First-principles data

MgZn2O3 (Cmc21) / PBEsol / V/N 12 Å³ per atom
Ir$_{3}$Ru (Pm-3m) / HSE06 / V/N 14 Å³ per atom
CaZnGe (Cmcm) / r²SCAN+rVV10 / V/N 21 Å³ per atom
Al$_{2}$PSb (R3m), pressurized to 3 GPa / PBEsol / V/N 24 Å³ per atom
Sn2WS5Se (P3m1) / optB88-vdW / V/N 22 Å³ per atom
lanthanum aluminum germanide (LaAlGe) (P6/mmm) / MACE-MPA-0 (machine-learned potential) / V/N 25 Å³ per atom [experimental value: LaAlGe (I41md): volume = 23.23 Å³/atom (diffraction)]
Cd$_{2}$Sn$_{2}$P$_{3}$Sb (C2), +1.5% equibiaxial strain in (010) / r²SCAN / V/N 28 Å³ per atom
Sr$_{3}$SiO (Imma) / PET-OMAD-S (machine-learned potential) / V/N 25 Å³ per atom [experimental value: Sr3SiO (Pnma): volume = 25.54 Å³/atom (diffraction)]